First-principles data

According to HSE06@PBE, the (100) surface of YGaAlN3 (P21) (10.2 Å film) has a VBM depth below vacuum of 4.6 eV.
At the r²SCAN level, the neutral point defect Pt_Cu in Cu2Pt (I4/mmm) (27-atom cell) shows an average outward relaxation of the first-neighbor shell around the defect of -0.002 Å and a maximum host-atom displacement of 0.274 Å.
At the PBE+D3(BJ) level, a two-dimensional structure of AsClMgZn (P3m1) (1 layer) (remark: doubtful) shows a VBM depth below vacuum of 2.8 eV.
According to PBEsol, AgCo2Cu(010) surface (Cm) (5.2 Å film) has an electron work function of 4.4 eV.
According to PBE+D3(BJ), HfS2Se2Ti (Pm) (remark: doubtful) has a density of electronic states g(E) within roughly 0.2 eV on either side of the Fermi level of 0.129 states/eV per atom.
At the PBE level, the neutral point defect Se_Cd (site 4 of 5) in Cd5MgS3Se3 (P3m1) (36-atom cell) shows a calculated largest energy gap near the Fermi level of 0.444 eV and a calculated occupied-unoccupied gap of 0.444 eV.
According to MACE-MPA-0 (machine-learned potential), high quartz (silica) has a volume of 14 Å³ per atom. Measurements on SiO2 (P6222) find a volume of 13.23 Å³/atom (diffraction).
According to PBE0@PBE, a (110) slab of GaP (gallium phosphide) (17.3 Å film) has an electron affinity (EA) of 3.7 eV. Measurements on it find an electron affinity of 3.45 eV (single crystal, (110) face, cleaved surface, approximate preliminary value, photoemission).
According to PBEsol, the point defect B_C (site 2 of 2) in CGeSi2 (P3m1) (12.5% B) has a density of electronic states g(E) within roughly 0.4 eV on either side of the Fermi level of 0.152 states/eV per atom.
According to PBE, C2ScV(11-20) surface (R-3m) (7.7 Å film) has a mean distance to the closest neighbouring atom of 2.057 Å, a film thickness measured between the outermost atomic centers of 6.288 Å and a shortest interatomic distance of 1.917 Å.
According to PBE, AsGa3PSb(010) surface (Cm) (8.2 Å film) has a surface energy of 0.5 J m⁻².
According to PBE0@PBE, GeN2OSi(100) surface (P21) (9.6 Å film) has an electron affinity (EA) of 3.1 eV.